compound & space group & case & method & remark & result & observed \\
\hline
Cr4Ag5In & P4/mmm & - & GGA-PBE & - & volume per atom 17.8 Å^3/atom & - \\
TaMoSSe3 & P3m1 & - & PBE+D3(BJ) & - & E$_{f}$ -0.83 eV per atom & - \\
cubic Mn & Im$\bar{3}$m & - & GGA-PBEsol & doubtful & energy relative to the P4132 phase 113.5 meV atom⁻¹ & - \\
trigonal Nb$_{3}$CN$_{2}$ & P$\bar{3}$m1 & -2.4% (0001) biaxial strain & GGA-PBEsol & - & average DOS within approximately ±0.2 eV of the Fermi level 0.430 states/eV per atom; energy relative to the unstrained structure 19.27 meV atom⁻¹; mean in-plane stress (negative in compression) -12.18 GPa & - \\
orthorhombic intermetallic Pt$_{3}$Cd$_{3}$In$_{2}$ & Pmm2 & - & GGA-PBE & - & E$_{f}$ -0.17 eV per atom & - \\
rhombohedral gallium fluoride GaF$_{3}$ & R$\bar{3}$c & - & r²SCAN & - & compression modulus 49 GPa & bulk modulus 28 GPa (powder, angle-dispersive X-ray diffraction up to 10 GPa) \\
Sn2CGe & R3m & -1% uniaxial strain along [1-100] & GGA-PBEsol & - & volume per atom 21.7 Å^3/atom & - \\
monoclinic Hg$_{3}$S$_{2}$Se & C2 & - & PBE+D3 & - & compression modulus 22 GPa & - \\
TiSiC2 & P3m1 & - & PET-MAD-S 1.6 (machine-learned potential) & - & Voigt–Reuss–Hill shear modulus 91.04 GPa; VRH-averaged elastic modulus E 234.0 GPa; elastic stiffness coefficient c$_{11}$ 334.8 GPa; elastic stiffness coefficient c$_{12}$ 101.2 GPa; elastic stiffness coefficient c$_{13}$ 101.1 GPa; elastic stiffness coefficient c$_{33}$ 358.1 GPa & - \\
rhombohedral Na$_{2}$HCl & R$\bar{3}$m & - & GGA-PBE & - & compression modulus 22 GPa & - \\
orthorhombic yttrium niobium oxide YNbO$_{4}$ & Cmmm & under 2.5 GPa pressure & GGA-PBE & - & length of lattice vector a 6.916 angstrom; b 7.122 angstrom; lattice parameter c 3.233 angstrom; ρ$_{calc}$ 5.127 g/cm³; ⟨d$_{NN}$⟩ 2.027 angstrom; min. Y–1NN distance 2.215 angstrom & YNbO4 (C2/c) at ambient pressure: density 5.52 g/cm³ \\
hexagonal molybdenum tin sulfide MoSnS$_{4}$ & P$\bar{6}$m2 & - & optB88-vdW & - & volume per atom 20.5 Å^3/atom & - \\
orthorhombic Mo$_{2}$C & - & under 2.5 GPa pressure & DFT-LDA & - & longest C–X distance (X = first-shell neighbor) 2.095 angstrom; ΔV/V -0.746 % & - \\
rorisite (CaFCl) & - & - & MACE-MPA-0 (machine-learned potential) & - & lowest zone-center optical phonon frequency (negative if imaginary) 125.5 cm-1 & - \\
hexagonal gold selenide AuSe & P6$_{3}$/mmc & - & DFT-LDA & doubtful: it includes the strain energy of another functional's geometry & total energy with respect to the C2/m structure (form 1) 176.3 meV atom⁻¹ & - \\
tetragonal intermetallic WNbCo$_{6}$ & P4/mmm & - & DFT-LDA & - & average DOS within approximately ±0.2 eV of the Fermi level 0.982 states/eV per atom & - \\